DFT results

Pd-Au compound PdAu4 in C2/m, #12, ε_biax = +1.5% in the (010) plane by GGA-PBEsol => V/N 16.6 Å^3/atom
SnSi2O6 in C222 by PET-OMat-S (machine-learned potential) => V/N 16.5 Å^3/atom
tantalum tungsten molybdenum sulfide (TaW2MoS8) in Pmm2, #25, uniaxially strained by -2% along [100] by r²SCAN+rVV10 => V/N 18.2 Å^3/atom
rutile NbO2 in P42/mnm by GGA-PBE => V/N 11.9 Å^3/atom [experiment: NbO2 (I41/a): volume 11.68 Å³/atom (diffraction)]
SiBr3 in C2/m by r²SCAN+D3(BJ) => V/N 33.5 Å^3/atom [experiment: volume 33.76 Å³/atom (173 K, diffraction)]
lithium carbide (LiC) in Immm, #71 by PET-MAD-S 1.6 (machine-learned potential) => V/N 11.8 Å^3/atom [experiment: volume 11.99 Å³/atom (diffraction)]
As4Ga5Sb in Imm2, #44, ε_biax = +1% in the (010) plane by GFN1-xTB (tight binding) => V/N 25.3 Å^3/atom
GeNiPtSi in P2_1/m, #11, uniaxially strained by -1.5% along [010] by GGA-PBEsol => V/N 14.0 Å^3/atom
Ga2SeS in P3m1, P3m1 order with 17% unlike pairs by PBE+D3(BJ) => V/N 23.1 Å^3/atom
zinc metasilicate in C2/m, #12, at p = 6 GPa by GGA-PBE => V/N 10.0 Å^3/atom [experiment: ZnSiO3 (C2/c) at ambient pressure: volume 11.05 Å³/atom (diffraction)]
tin zinc oxide (SnZnO2) in P4/nmm, #129 by rev-vdW-DF2 => V/N 17.1 Å^3/atom
rhombohedral dibismuth triselenide by SevenNet-l3i5+D3(BJ) (machine-learned potential) => V/N 28.3 Å^3/atom [experiment: volume 28.38 Å³/atom (diffraction)]
scandium sesquitelluride in C2/c, #15, ε_biax = +1% in the (001) plane by GGA-PBEsol => V/N 25.3 Å^3/atom [experiment: unstrained Sc2Te3 (Fddd): volume 29.41 Å³/atom (298 K, diffraction)]
gallium germanide (Ga3Ge2) in P4/mbm, #127 by GGA-PBE => V/N 19.7 Å^3/atom
Ti-In compound TiIn in R-3m, #166 by PET-MAD-S 1.6 (machine-learned potential) => V/N 19.7 Å^3/atom
GaO6SbSr2 in Fm-3m, #225, ε_biax = -1% in the (110) plane by PET-MAD-S 1.6+D3(BJ) (machine-learned potential) => V/N 11.9 Å^3/atom